Within PBE, LiInTe2 (R3m) (-1% biaxial strain in the (0001) plane) is found to have a mean in-plane normal stress in the tension-positive convention of -0.531 GPa. tetragonal Sn4C3Ge (P-4m2) was studied in PET-OMAD-S (machine-learned potential) (remark: without LO-TO splitting), where its highest phonon wavenumber at q = 0 (without LO–TO splitting) equals 573 1/cm. AuCu2Sn3 (Cm) (-0.75% biaxial strain in the (001) plane) was studied in r2SCAN+D3(BJ), where its computed band gap equals 0.00 eV. Within GFN1-xTB (tight binding), orthorhombic In3P2As (Imm2) (remark: without LO-TO splitting) is found to have a highest phonon wavenumber at q = 0 (without LO–TO splitting) of 340 1/cm. Within PBEsol, tetragonal Al5Sb4As (I-4) is found to have a harmonic mean of the directional hole effective masses of 0.188 m₀, a G_VRH of 30.68 GPa, a polycrystalline Young's modulus (Hill) of 78.01 GPa, an elastic constant C11 of 91.65 GPa and an elastic constant C12 of 36.21 GPa. Within r2SCAN, orthorhombic ScV3FeO8 (Cmc2_1) is found to have a computed E_CBM − E_VBM over the mesh k-points only (may exceed the true E_g, taken as 0 if below 0.1 eV) of 0.00 eV. Within WC, NbMo (Cmmm) is found to have an electronic density of states near the Fermi level (within about 0.2 eV) of 0.635 states/eV per atom and an avg. Fermi velocity v_F of 7.556 10⁵ m/s. monoclinic WMo5N6 (C2/m) was studied in PBEsol, where its volume equals 9.8 A^3/atom. LiCuSn2 (P-3m1) was studied in MACE-MPA-0 (machine-learned potential), where its volume equals 21.3 A^3/atom. Within r2SCAN, VO2(R) is found to have a volume of 9.7 A^3/atom. In the lab, it shows a volume of 9.77 Å³/atom (diffraction). Within LDA, rhombohedral AlBNAs (R3m) is found to have an elastic constant C33 of 364.7 GPa and an elastic constant C44 of 74.35 GPa. Within PBE, tetragonal HfGeO4 (P-4m2) is found to have a ρ of 7.984 g/cm³, an average nearest-neighbour interatomic distance of 1.958 Å, a unit-cell parameter a of 3.460 Å, a c-axis lattice parameter of 5.475 Å and an average Ge-site bond length (4 nearest neighbors) of 1.931 Å. Within PBEsol, rhombohedral Zn2LaSbO6 (R-3) is found to have a harmonic mean of the directional hole effective masses of 1.565 m₀. Within HSE06@PBE, tetragonal Zn4SnSiO8 (I-4) is found to have a computed lowest direct band-gap energy E_dir of 3.619 eV. Within LDA, FeB-type TiSi is found to have a formation energy of -0.86 eV/atom. As measured, it has a formation enthalpy of -39.2 kcal/mol (298 K). monoclinic Co3Ni (P2/m) (+1.5% axial strain in the [001] direction) was studied in PBEsol, where its unit-cell parameter a equals 4.246 Å, its lattice constant b equals 2.442 Å, its c-axis lattice parameter equals 8.048 Å, its ρ equals 9.372 g/cm³, its average nearest-neighbour interatomic distance equals 2.440 Å and its minimum first-shell distance around Ni equals 2.442 Å. Within MACE-MPA-0 (machine-learned potential), cubic Mo6CuPt (Pm-3) (remark: without LO-TO splitting) is found to have a highest phonon wavenumber at q = 0 (without LO–TO splitting) of 181 1/cm. Within PBEsol, monoclinic Al5InN4As2 (Cm) (-2.4% axial strain in the [001] direction) is found to have an electronic density of states near the Fermi level (within about 0.4 eV) of 0.045 states/eV per atom, an E(ε) − E(0) of 2.982 meV/atom and a uniaxial stress σ (positive in tension) of -2.750 GPa. Within r2SCAN, trigonal ZrWNbC3 (P3m1) (remark: doubtful: it includes the strain energy of another functional's geometry) is found to have a formation energy of -0.56 eV/atom. Within BLYP, trigonal MgCd2ZnS4 (P3m1) (+2% axial strain along [1-100] at fixed cross-section) is found to have a harmonic mean of the directional hole effective masses of 0.486 m₀. Within MS2, rhombohedral NiAg (R-3m) is found to have a net spin moment of 0.48 μ_B/atom. Within PBEsol, GeTe (F-43m) is found to have a ρ of 4.589 g/cm³, an average nearest-neighbour interatomic distance of 2.865 Å, a unit-cell parameter a of 6.618 Å and a closest interatomic contact involving germanium of 2.865 Å. Experiment gives GeTe (R3m) a density of 6.14 g/cm³. Within PBE, rhombohedral HfTaN2 (R3m) (remark: doubtful: it includes the strain energy of another functional's geometry) is found to have a formation energy of -1.02 eV/atom. Within PBEsol, Cu2CdTiTe4 (I-42m) (+0.5% uniaxial strain along [110]) is found to have an E(ε) − E(0) of 0.093 meV/atom and a uniaxial stress σ (positive in tension) of 0.212 GPa. Within PET-OMat-S (machine-learned potential), BaPI (Cc) (+2.4% biaxial strain in the (010) plane) (remark: without LO-TO splitting) is found to have a highest phonon wavenumber at q = 0 (without LO–TO splitting) of 172 1/cm. Within PBE+D3, sellaite (MgF2) is found to have a one-third of the trace of the high-frequency dielectric tensor of 2.004. Experimentally, it has an electronic permittivity of 1.9 (rutile). tetragonal SnS2 (I-42d) (+2.4% shear deformation between [001] and [110]) was studied in PBE0@PBE, where its computed lowest direct band-gap energy E_dir equals 3.221 eV. In the lab, unstrained SnS2 (CdI2 type, P-3m1) shows a smallest direct gap of 2.88 eV (single crystal, forbidden direct transitions, optical absorption). Within LDA, monoclinic GeSiO4 (Pc) (+1.5% (001) biaxial strain) is found to have a harmonic mean of the directional hole effective masses of 3.572 m₀, an E(ε) − E(0) of 0.591 meV/atom and a mean in-plane normal stress in the tension-positive convention of 0.798 GPa. Within r2SCAN, cubic BN (F-43m) (at 3 GPa) (remark: without LO-TO splitting) is found to have a highest phonon wavenumber at q = 0 (without LO–TO splitting) of 1053 1/cm. Experimentally, BN (zinc blende, F-43m) at ambient pressure has a highest zone-centre phonon of 1055 cm⁻¹ (UV Raman). monoclinic V2O5 (C2/m) (same cell size and shape as Nb2O5) was studied in PBEsol (remark: doubtful), where its electron effective mass equals 1.64 m₀. rhombohedral InPbTe (R-3m) (at 3 GPa) was studied in rev-vdW-DF2, where its computed band gap equals 0.00 eV. Within PBEsol, monoclinic MgCdZn2O4 (Cm) (remark: without LO-TO splitting) is found to have a highest phonon wavenumber at q = 0 (without LO–TO splitting) of 555 1/cm.